Calculations on RhPS<sub>4</sub> (C2/m, #12) with r2SCAN+D4 (remark: without LO-TO splitting) yield a top zone-centre optical mode of 602 cm⁻¹.

With r2SCAN+rVV10, we obtain for Sn2O3 (Pmn21) (remark: without LO-TO splitting) a top zone-centre optical mode of 750 cm⁻¹.

With r2SCAN meta-GGA, we obtain for AlSi<sub>2</sub>O<sub>4</sub>(PO<sub>4</sub>) (P1, #1) (remark: without LO-TO splitting) a top zone-centre optical mode of 1221 cm⁻¹.

Calculations on La<sub>3</sub>CuGeO<sub>7</sub> (P6<sub>3</sub>, #173) with r2SCAN meta-GGA (remark: without LO-TO splitting) yield a top zone-centre optical mode of 756 cm⁻¹.

Calculations on lithium metaphosphate (LiPO<sub>3</sub>) (P6<sub>4</sub>, #172) with r2SCAN+rVV10 (remark: without LO-TO splitting) yield a top zone-centre optical mode of 1312 cm⁻¹.

With r2SCAN meta-GGA, we obtain for strontium metaniobate (SrNb<sub>2</sub>O<sub>6</sub>) (P2<sub>1</sub>/c, #14) (remark: without LO-TO splitting) a top zone-centre optical mode of 889 cm⁻¹.

With r2SCAN meta-GGA, we obtain for ThVN<sub>3</sub> (R3c, #161) (remark: without LO-TO splitting) a top zone-centre optical mode of 880 cm⁻¹.

Calculations on K<sub>5</sub>BiWO<sub>4</sub> (R-3m, #166) with r2SCAN meta-GGA (remark: without LO-TO splitting) yield a top zone-centre optical mode of 960 cm⁻¹.

Calculations on Mg<sub>2</sub>Ru(CN)<sub>6</sub> (P-31m, #162) with r2SCAN+rVV10 (remark: without LO-TO splitting) yield a top zone-centre optical mode of 2188 cm⁻¹.

With r2SCAN+D4, we obtain for BiThO<sub>3</sub>(IO<sub>3</sub>) (Pbca, #61) (remark: without LO-TO splitting) a top zone-centre optical mode of 785 cm⁻¹.

Calculations on PbGe<sub>2</sub>Br<sub>3</sub>Cl<sub>3</sub> (P31m, #157) with r2SCAN+rVV10 (remark: without LO-TO splitting) yield a top zone-centre optical mode of 206 cm⁻¹.

Calculations on Ca<sub>2</sub>PF (Pmmn, #59) with r2SCAN meta-GGA (remark: without LO-TO splitting) yield a top zone-centre optical mode of 346 cm⁻¹.

When Na5LuW4O16 (I41/a) is measured, the highest zone-centre phonon is 935 cm⁻¹ (powder, ATR-FTIR). Calculations on Na5LuW4O16 (C2/m) with DFT-LDA (remark: without LO-TO splitting) yield a top zone-centre optical mode of 988 cm⁻¹.

With r2SCAN+D4, we obtain for YAs<sub>2</sub>O<sub>4</sub>Cl (P2/c, #13) (remark: without LO-TO splitting) a top zone-centre optical mode of 820 cm⁻¹.

With r2SCAN+rVV10, we obtain for ordered Hf<sub>0.5</sub>Zr<sub>0.5</sub>Se<sub>2</sub>S (Pm, #6) (remark: without LO-TO splitting) a top zone-centre optical mode of 339 cm⁻¹.

Calculations on Na3B7O12 (P-1) with r2SCAN meta-GGA (remark: without LO-TO splitting) yield a top zone-centre optical mode of 1496 cm⁻¹.

With r2SCAN+rVV10, we obtain for lithium tetraiodozincate (Li<sub>2</sub>ZnI<sub>4</sub>) (Pmn2<sub>1</sub>, #31) (remark: without LO-TO splitting) a top zone-centre optical mode of 314 cm⁻¹.

With HSE06 hybrid DFT, we obtain for Li<sub>4</sub>WO<sub>5</sub> (I4, #79) (remark: without LO-TO splitting) a top zone-centre optical mode of 821 cm⁻¹.

With r2SCAN+D4, we obtain for AuSCl (P21/c) (remark: without LO-TO splitting) a top zone-centre optical mode of 378 cm⁻¹.

In the lab, PbTe (Fm-3m) shows a highest zone-centre phonon of 18 cm⁻¹ (rock salt, 5 K, optical spectroscopy). Calculations on rocksalt lead monotelluride with r2SCAN+rVV10 (remark: without LO-TO splitting) yield a top zone-centre optical mode of 35 cm⁻¹.

Experiment gives BaC2 (I4/mmm) a highest zone-centre phonon of 1832 cm⁻¹ (powder). With HSE06 hybrid DFT, we obtain for tetragonal barium dicarbide (remark: without LO-TO splitting) a top zone-centre optical mode of 1923 cm⁻¹.

Calculations on KLi<sub>5</sub>Se<sub>3</sub> (Imm2, #44) with r2SCAN+rVV10 (remark: without LO-TO splitting) yield a top zone-centre optical mode of 527 cm⁻¹.

Calculations on Zn2(NH2)F3 (Pc) with r2SCAN+rVV10 (remark: without LO-TO splitting) yield a top zone-centre optical mode of 3490 cm⁻¹.

Calculations on BaHf(BO<sub>3</sub>)<sub>2</sub> (R-3, #148) with r2SCAN meta-GGA (remark: without LO-TO splitting) yield a top zone-centre optical mode of 1263 cm⁻¹.

With r2SCAN+rVV10, we obtain for AgSb<sub>2</sub>Se<sub>3</sub>Cl (P2<sub>1</sub>/m, #11) (remark: without LO-TO splitting) a top zone-centre optical mode of 221 cm⁻¹.

Calculations on RbPb<sub>3</sub>O<sub>3</sub>F<sub>3</sub> (R3, #146) with r2SCAN+rVV10 (remark: without LO-TO splitting) yield a top zone-centre optical mode of 543 cm⁻¹.

Calculations on PoTe2O6 (P21/c) with r2SCAN+D4 (remark: without LO-TO splitting) yield a top zone-centre optical mode of 746 cm⁻¹.

Calculations on Rb<sub>2</sub>Hf<sub>2</sub>SnO<sub>7</sub> (P-1, #2) with r2SCAN meta-GGA (remark: without LO-TO splitting) yield a top zone-centre optical mode of 652 cm⁻¹.

With HSE06 hybrid DFT, we obtain for thallium hexafluoroaluminate (Tl<sub>3</sub>AlF<sub>6</sub>) (Fm-3m, #225) (remark: without LO-TO splitting) a top zone-centre optical mode of 544 cm⁻¹.

Calculations on monoclinic ScAlSe3 (#12) with r2SCAN meta-GGA (remark: without LO-TO splitting) yield a top zone-centre optical mode of 392 cm⁻¹.

Calculations on hexagonal trilithium antimonide with r2SCAN meta-GGA (remark: without LO-TO splitting) yield a top zone-centre optical mode of 426 cm⁻¹.

In the lab, CaCN2 (R-3m) shows a highest zone-centre phonon of 2031 cm⁻¹ (powder, IR absorption). Calculations on CaCN2 (R-3m) with r2SCAN+rVV10 (remark: without LO-TO splitting) yield a top zone-centre optical mode of 2073 cm⁻¹.